DFT-PBEsol predicts that α-quartz silicon dioxide (+0.75% biaxial strain in the (11-20) plane) has a volume of 12.9 Å³/atom. Measurements on unstrained SiO2 (P3121) find a volume of 12.62 Å³/atom (diffraction).
PET-OMat-S (machine-learned potential) gives tetragonal SrCaZrTiO6 (P4/n) (+1.2% uniaxial strain along [110]) an energy relative to the unstrained cell of 1.311 meV/atom and a uniaxial stress, positive in tension of 2.718 GPa.
DFT-r2SCAN gives CsCl-type thallous iodide a computed band gap of 2.03 eV. Experiment gives TlI (Cmcm) a band gap of 2.8 eV.
PBE+D3(BJ) gives SnSSe (P63mc) (-0.8% biaxial strain in the (0001) plane) (remark: without LO-TO splitting) a top optical phonon of 322 cm-1.
DFT-PBE gives tetragonal BaAl2ZrO6 (P4/mmm) a density of 5.861 g/cm³, a mean distance to the nearest neighbour of 2.015 Å, a lattice constant a of 3.773 Å, a lattice constant c of 7.532 Å and a mean distance from the Zr site to its 12 nearest neighbours of 2.538 Å.
PET-OMat-S+D3(BJ) (machine-learned potential) gives GaBNP (P-6m2) (-1% biaxial strain in the (0001) plane) (remark: without LO-TO splitting) a top optical phonon of 1007 cm-1.
DFT-r2SCAN gives Cs2RbBiF6 (Fm-3m) (remark: without LO-TO splitting) a top optical phonon of 472 cm-1.
PBE+D3(BJ) predicts that HfSn3S7Se (Pm) (+1% uniaxial strain along [100]) has an energy relative to the unstrained cell of 0.707 meV/atom and a uniaxial stress, positive in tension of 1.026 GPa.
DFT-PBEsol gives orthorhombic CuTaS3 (Pnma) (-2.25% uniaxial strain along [001], other dimensions held) a mean distance to the nearest neighbour of 2.258 Å, a shortest distance from S to its first shell of neighbours of 2.237 Å and a longest distance from S to its first shell of neighbours of 2.641 Å.
PBE+U gives TiO2 (Fd-3m) (+2.4% biaxial strain in the (001) plane, other dimensions held) an energy relative to the unstrained cell of 15.39 meV/atom and a mean in-plane stress, positive in tension of 3.822 GPa.
DFT-PBE gives MgSiO3 (C2/m) (+0.75% uniaxial strain along [010]) a lowest optical phonon at the zone centre (negative if imaginary) of 144.0 cm⁻¹.
DFT-PBE gives orthorhombic In2GaSb3 (Imm2) a bulk modulus of 39 GPa.
DFT (LDA) predicts that monoclinic Sn7GeO8 (Cm) (remark: doubtful: it relaxed to a cell whose proportions differ from the given one's by over 8%) has a mean electron mass of 0.28 m_e.
DFT-PBEsol gives cubic PtAg3 (Pm-3m) (+1.5% biaxial strain in the (001) plane) (remark: without LO-TO splitting) a top optical phonon of 188 cm-1.
PET-MAD-S 1.6 (machine-learned potential) gives trigonal Ga2AlSb3 (P3m1) a volume of 29.1 Å³/atom.
rev-vdW-DF2 predicts that orthorhombic TaW3Te8 (Imm2) has an energy of formation of -0.11 eV/atom.
DFT-PBEsol gives Hf2ZrCr2N5 (R3m) a lattice constant a of 3.116 Å, a lattice constant c of 36.77 Å, a density of 10.03 g/cm³, a mean distance to the nearest neighbour of 2.149 Å, a shortest distance from Zr to its first shell of neighbours of 2.238 Å and a longest distance from Zr to its first shell of neighbours of 2.270 Å.
DFT-PBE predicts that TaOsAuZn (P4mm) (at 8 GPa) has a density of states within about 0.2 eV of the Fermi level of 0.648 states/eV per atom and a mean Fermi velocity of 3.307 10⁵ m/s.
DFT-PBE predicts that rhombohedral LuAl3O6 (R3) has a density of 5.992 g/cm³, a mean distance to the nearest neighbour of 1.911 Å, a lattice constant a of 5.026 Å, a lattice constant c of 13.37 Å and a mean distance from the Lu site to its 6 nearest neighbours of 2.223 Å.
DFT-PBEsol predicts that orthorhombic HfMoSi (Ima2) has a density of states within about 0.2 eV of the Fermi level of 0.559 states/eV per atom, a Drude plasma energy (mean over directions) of 2.278 eV and a resistivity times mean free path, ρλ (mean over directions) of 29.63 10⁻¹⁶ Ω m².
DFT-r2SCAN gives hexagonal Fe7Ru (P-6m2) (remark: doubtful: a missing or small moment may come from starting with too little spin, or none) an energy of formation of 0.60 eV/atom.
DFT-PBE gives YNbO4 (P-4m2) (remark: without LO-TO splitting) a top optical phonon of 625 cm-1. In experiments on YNbO4 (M fergusonite (monoclinic), C2/c), the highest zone-centre phonon is 815 cm⁻¹ (powder, Raman-active modes only, Raman spectroscopy).
PET-OMAD-S (machine-learned potential) predicts that orthorhombic WMoO6 (Imma) (remark: without LO-TO splitting) has a top optical phonon of 1024 cm-1.
SevenNet-l3i5 (machine-learned potential) predicts that tetragonal GeGaSbS4 (I-4m2) has an energy of formation of -0.21 eV/atom.
MACE-MPA-0 (machine-learned potential) predicts that rhombohedral CrMoN2 (R-3m) (remark: not the ground state; doubtful: it relaxed to a cell whose proportions differ from the given one's by over 8%) has a volume of 9.6 Å³/atom.
CHGNet 0.3.0 (machine-learned potential) gives a free-standing 2D crystal of ZrSnN2Cl2 (-1% biaxial strain in its plane) an energy relative to the unstrained cell of 1.741 meV/atom and a mean in-plane stress, positive in tension of -1.482 N/m.
DFT (LDA) gives trigonal ZrSiC2 (P3m1) (remark: doubtful) a mean electron mass of 0.48 m_e.
MS2 predicts that a free-standing 2D crystal of W2Mo2S5Se3 (+2.4% uniaxial strain in its plane, at right angles to a shortest lattice vector) (remark: doubtful) has an ionization energy of 5.44 eV.
LAK gives cubic perovskite magnesium metastannate a shear modulus (Hill average) of 78.28 GPa, a Young's modulus (Hill average) of 204.3 GPa, an elastic constant C11 of 321.2 GPa, an elastic constant C12 of 101.1 GPa and an elastic constant C44 of 62.15 GPa.
PBE+D3(BJ) predicts that cubic K2AgLuCl6 (Fm-3m) (at 2 GPa) has a computed band gap of 3.55 eV.
DFT-r2SCAN predicts that rhombohedral CaB3C3 (R3m) (remark: doubtful: it includes the strain energy of another functional's geometry) has an energy of formation of -0.06 eV/atom.
DFT-r2SCAN predicts that monoclinic HgZnS2 (Cm) (-0.75% biaxial strain in the (010) plane) has a volume of 22.5 Å³/atom.